GGA-PBE run on Mg2Cd2SSeTe2 (space group Pmm2) finished: atomic volume = 30.4 Å3/atom
GGA-PBEsol run on PbCdSeTe (space group R3m, No. 160), +1.5% [11-20] uniaxial strain finished: atomic volume = 27.7 Å3/atom
GGA-PBE run on nickel, -2.25% [110] uniaxial strain finished: atomic volume = 10.7 Å3/atom [experiment: unstrained Ni (Fm-3m): volume 10.94 Å³/atom (diffraction)]
LDA run on In3As2Sb (space group P1, No. 1), +1.5% biaxial strain parallel to (010) finished: atomic volume = 30.2 Å3/atom
GGA-PBE run on TaSbSe5 (space group Cmcm, No. 63) finished: atomic volume = 47.7 Å3/atom
LDA run on BaTaO3 (space group Pm-3m, No. 221) finished: atomic volume = 13.2 Å3/atom
GGA-PBE run on iron mononitride (space group Fm-3m, No. 225) (remark: not the ground state; doubtful) finished: atomic volume = 8.3 Å3/atom [experiment: FeN (F-43m): volume 9.99 Å³/atom (diffraction)]
PET-OMat-S (machine-learned potential) run on LaLuH6 (space group R-3m, No. 166) finished: atomic volume = 9.3 Å3/atom
GGA-PBE run on zinc-blende niobium(III) nitride finished: atomic volume = 13.5 Å3/atom [experiment: NbN (Fm-3m): volume 10.47 Å³/atom (diffraction)]
MACE-MPA-0 (machine-learned potential) run on zinc metasilicate (space group R32, No. 155), +3% [11-20] uniaxial strain finished: atomic volume = 9.3 Å3/atom [experiment: unstrained ZnSiO3 (C2/c): volume 11.05 Å³/atom (diffraction)]
GGA-PBEsol run on B33 ZrNi finished: atomic volume = 16.2 Å3/atom [experiment: volume 16.65 Å³/atom (diffraction)]
PBE+U run on YErFe2O6 (space group Pmc2_1, No. 26) finished: atomic volume = 11.4 Å3/atom